Task: estimate the rVV10 result for GePb3Se4 [#6].
Answer: formation energy -0.31 eV/atom

Q: What does MACE-MPA-0 (machine-learned potential) give for Mg6Sr2Zn3 [#189]?
A: The formation energy is -0.08 eV/atom.

Task: estimate the r2SCAN meta-GGA result for ReS3SeW [#8] (remark: doubtful: it includes the strain energy of another functional's geometry).
Answer: formation energy -0.56 eV/atom

Task: estimate the DFT (PBEsol) result for Y2Ge3N4O3 [P-421m].
Answer: formation energy -1.45 eV/atom

Q: What does DFT (PBEsol) give for LaZn4 [#63]?
A: The formation energy is -0.32 eV/atom.
As measured, it has a formation enthalpy of -162 kJ/mol (powder, 298 K, solution calorimetry in liquid tin).

Task: estimate the r2SCAN meta-GGA result for SnSi7GeC [Cm].
Answer: formation energy 0.20 eV/atom

Q: What does PET-OMat-S (machine-learned potential) give for Bi2Ca3Pd4 [#12]?
A: The formation energy is -0.65 eV/atom.

Task: estimate the MACE-MPA-0 (machine-learned potential) result for HgMg3SSe3 [#6].
Answer: formation energy -1.01 eV/atom